Calculations on InGeTe in R-3m with DFT-LDA yield a lowest Γ-point phonon frequency excluding acoustic modes (imaginary reported as negative) of 32.89 1/cm. With HSEsol, we obtain for Cd2Hg3S3Se2 in Imm2 a mean atomic volume of 26.1 A^3/atom. Calculations on BaPbCdO2Br2 in Cm with DFT (r2SCAN) yield a mean atomic volume of 24.8 A^3/atom. Calculations on B2 AuMg with PBEsol+D3(BJ) yield a formation energy per atom of -0.63 eV per atom. With revM06, we obtain for lanthanum yttrium oxide in P-3m1 (under an applied pressure of 2.5 GPa) a theoretical bandgap energy of 7.29 eV. With DFT (PBEsol), we obtain for MgRh2NiC in P4/mmm an incompressibility of 215 GPa. Experimentally, KO3Cl (P21/m) has a band gap of 8.0 eV (reflection and photoemission yield spectra). With vdW-DF-C09, we obtain for monoclinic KO3Cl in P21/m (remark: doubtful: it relaxed to a cell whose proportions differ from the given one's by over 8%) a theoretical bandgap energy of 4.91 eV. In experiments on unstrained SiP (Cmc21), the volume is 20.64 Å³/atom (293 K, diffraction). Calculations on silicon phosphide in P-3m1 ((0001) in-plane biaxial strain of -0.5%) with r2SCAN+D3(BJ) yield a mean atomic volume of 20.3 A^3/atom. Calculations on CaAgZn2 in R-3m with DFT (r2SCAN) yield a ρλ figure of merit for basal-plane transport of 9.716 10⁻¹⁶ Ω m² and a ρλ product along [001] of 17.14 10⁻¹⁶ Ω m². Calculations on MgCd2STe2 in C2 with PBEsol0+SOC yield a theoretical bandgap energy of 1.64 eV. With hybrid DFT (HSE06), we obtain for CdZn2SeTe2 in Imm2 a theoretical bandgap energy of 1.61 eV. Experimentally, unstrained WSe2 (P63/mmc) has a smallest direct gap of 1.62 eV (300 K, piezoreflectance). Calculations on 2H-tungsten diselenide ((0001) in-plane biaxial strain of +3%) with r2SCAN+rVV10 yield a theoretical E_g (direct) of 1.275 eV.